Simulation summary

## MnN in I4/mmm
PBEsol+DMFT results
largest long-lived d-shell local moment in the paramagnetic state: 3.309 Bohr magnetons
largest equal-time local magnetic moment of any d shell: 3.558 Bohr magnetons

## cubic magnesium chloride in Fm-3m
HSE06 results
computed energy band gap: 4.6 eV
measured: MgCl2 (R-3m): band gap 9.2 eV

## hexagonal Zr3Zn4Si2 in P-62m
r2SCAN results
mass density: 6.633 g cm⁻³
mean distance to the closest neighbouring atom: 2.615 angstrom
lattice constant a: 6.628 angstrom
unit cell dimension c: 3.891 angstrom
mean distance d_avg of the 15 nearest atoms from the Zr site: 3.067 angstrom

## hexagonal CrCoGe in P-62m
PBEsol results
bulk modulus K: 190 GPa

## hexagonal titanium carbide in P-6m2
PBEsol results
ΔEf: -0.2 eV per atom
measured: TiC (NaCl type, Fm-3m): formation enthalpy -185 kJ/mol (298 K)

## monoclinic C10H4Cl2N4Te4 in P2_1/c
PET-OMat-S+D3(BJ) (machine-learned potential) results
remark: doubtful: it relaxed to a cell whose proportions differ from the given one's by over 8%
VRH shear modulus G: 11.62 GPa
polycrystalline Young's modulus (Hill): 27.58 GPa
polycrystalline Poisson's ratio ν (Hill average): 0.187

## wurtzite mercury telluride
PBEsol results
cell volume per atom: 35 Å^3/atom
measured: HgTe (F-43m): volume 33.70 Å³/atom (diffraction)

## AgInTe2 in P21
HLE17 results
E_onset (α = 10 μm⁻¹): 1.675 eV
optical reflectivity at a wavelength of 589 nm: 27.84 %
n(589 nm): 2.984
extinction coefficient at 589 nm: 0.818
n(193 nm): 1.622
extinction coefficient at 193 nm: 1.885
measured: AgInTe2 (chalcopyrite, I-42d): refractive index 3.4

## tetragonal RbV2S2O in P4/mmm
HSE06 results
ΔEf: -1.9 eV per atom

## monoclinic ZrTi2NiSi4 in Pm, (001) biaxial strain, ε = -2.4%
PET-OMat-S (machine-learned potential) results
cell volume per atom: 16 Å^3/atom

## HfZr3Co4Pt4In4 in P-43m
BLYP results
remark: doubtful: it includes the strain energy of another functional's geometry
ΔEf: -0.4 eV per atom

## tetragonal MnCdAl2 in I4/mmm, cell parameters taken from MnGaAl2
PBEsol results
μ_orb of the most magnetic element: 0.029 Bohr magnetons

## monoclinic Fe5Co2 in C2/m
EAM (force field) results
VRH shear modulus G: 73.84 GPa
polycrystalline Young's modulus (Hill): 194.9 GPa
polycrystalline Poisson's ratio ν (Hill average): 0.320
longitudinal acoustic velocity (polycrystalline average): 5.837 km/s
transverse elastic wave velocity in the polycrystal: 3.003 km/s
Debye temperature from elastic wave velocities: 443.5 K

## rhombohedral Sr2Pt in R-3m
PBEsol results
cell volume per atom: 37 Å^3/atom

## rhombohedral Pb3CdS4 in R-3m, cell parameters taken from Pb3CdSe4
PBE0 results
computed lowest direct band-gap energy E_dir: 1.875 eV

## PtNO2F6 in Cmmm, -1.6% uniaxial strain along [010]
rev-vdW-DF2 results
cell volume per atom: 13 Å^3/atom